Calculated properties

Crystal  Symmetry  Case  Theory  Remark  Result  expt.
Sr2LaIr8Ge6Si2Bi  No. 123  -  r²SCAN  -  V/N 18.4 Å³ per atom  -
Ag4Zn7Al4SnTe16  No. 1  no spin  HSEsol  -  ΔEf -0.46 eV per atom  -
Ni3Al2Si3  No. 166  (0001) face, sites: 2  RPA, on RPBE's structures  -  CO adsorption energy E_ads calculated within the random-phase approximation (RPA) -0.69 eV  -
Sc3Hf3Pd2Al4  No. 216  N_i  r²SCAN  -  N–host binding energy for a single guest atom 4.55 eV; volume change on inserting one N atom -0.1 Å³; net cell magnetic moment change ΔM for one added N atom -1.37 Bohr magnetons  -
Cs4BeGa3Ti3O12(AsO4)  P1  -  HSE  -  calculated Eg (direct) 4.86 eV; calculated band gap with SOC 4.87 eV; mass density 3.96 g/cm^3; energy above the convex hull of competing phases 31 meV per atom  -
CaMoO3  No. 62  -  r2SCAN+U  -  V/N 12.0 Å³ per atom  volume 11.84 Å³/atom (diffraction)
Bi2MnSe4  C2/m  -  r2SCAN+rVV10  -  net magnetization 0.00 Bohr magnetons per atom  -
Li2Si4O9  Pmc21  -  r2SCAN+rVV10  -  ΔEf -2.92 eV per atom  -
NaTlF4  No. 123  -  r2SCAN+rVV10  -  shear modulus μ 33 GPa; elastic modulus 86 GPa  -
MgZnSi2O6  No. 146  (2-1-13) face  r²SCAN  -  surface energy 1.28 J m-2  -
PtTeO3  No. 62  -  HSE06+D3  -  net magnetization 0.00 Bohr magnetons per atom  -
Ti3GeSi2  No. 63  -  r²SCAN  -  ΔEf -0.73 eV per atom  -
Ni3Al2Te2  No. 166  -  GGA-PBEsol  -  V/N 16.8 Å³ per atom  -
In3Se2S  No. 58  -  r2SCAN+rVV10  -  shear modulus μ 21 GPa; elastic modulus 51 GPa  -
ilmenite-type MnSnO3  No. 148  -  r2SCAN+U  -  mass density 6.08 g/cm^3; energy above the convex hull of competing phases 1 meV per atom  -
Y3SiTe2  No. 12  -  r2SCAN+rVV10  -  net magnetization 0.00 Bohr magnetons per atom  -
SrBi2O4  No. 15  -  r2SCAN+U  -  net magnetization 0.00 Bohr magnetons per atom  -
Cu2ZrSiS5  No. 5  -  r²SCAN  -  net magnetization 0.00 Bohr magnetons per atom  -
Sn3SiO5  No. 4  -  G₀W₀@r2SCAN (with r2SCAN's spin-orbit coupling added)  -  calculated Eg^dir (G0W0+SOC) 3.24 eV; calculated direct QP gap minus fundamental QP gap (G_0W_0, SOC included) 0.32 eV  -
Pt3PbSn5  C2/c  -  r²SCAN  -  shear modulus μ 24 GPa; elastic modulus 66 GPa  -
CsSc3Zr2N6  P-3m1  -  GGA-PBEsol  -  bulk modulus 165 GPa  -
CsPrS2  No. 194  -  HSEsol  4f moments left out  net magnetization 0.00 Bohr magnetons per atom  -
TiNbTc  I4mm  (110) surface  r²SCAN  -  workfunction 4.45 eV  -
hexagonal ReB2  -  (10-10) face, slab: large  r²SCAN  -  Ead of H using r²SCAN -0.85 eV; Ead of S using r²SCAN -2.15 eV; r²SCAN adsorption energy difference ΔE_H* − ΔE_S* 1.30 eV  -
wurtzite AlAs  -  -  r2SCAN+rVV10  -  electron density-of-states effective mass 2.12 mₑ; hole density-of-states effective mass 1.31 mₑ; minimum interband spacing to the next-higher band over near-edge electron states 0.25 eV; effective electron mass mn* in the direction of lowest mass 0.29 mₑ; maximum directional electron effective mass 0.33 mₑ; energy separation between the CBM and the opposite-spin conduction band edge 0.00 eV  AlAs (zincblende, F-43m): electron mass 0.35 m_e (300 K)
Te20O41  No. 1  -  r²SCAN  -  ΔEf -1.01 eV per atom  -
K2NaNbF6  No. 87  -  r²SCAN  the magnetic order is undecided  max. atomic moment 0.99 Bohr magnetons; net magnetization 0.15 T; energy gain of the FM state over the most stable alternative spin configuration 1 meV per magnetic atom  -
KGa3O5  No. 19  -  r²SCAN  -  mass density 4.17 g/cm^3; energy above the convex hull of competing phases 27 meV per atom; cohesive energy per atom 4.67 eV per atom  -
Ca4Sc7HfZr4AsS23  No. 1  V_S^0, S-rich  r2SCAN+rVV10  -  formation enthalpy 4.02 eV  -
Mg2Sn3O8  No. 212  -  HSE  -  ΔEf -1.99 eV per atom  -
B20 CoSi  No. 198  -  r2SCAN+rVV10  -  shear modulus μ 135 GPa; elastic modulus 344 GPa  -
CaCoPt4AuSn  No. 123  (112) face  RPBE  -  RPBE ΔE_ads(*H) -0.32 eV; OH adsorption energy using the revised PBE functional of Hammer, Hansen and Nørskov -0.02 eV; difference in adsorption energy (H minus OH) calculated with the RPBE functional -0.30 eV  -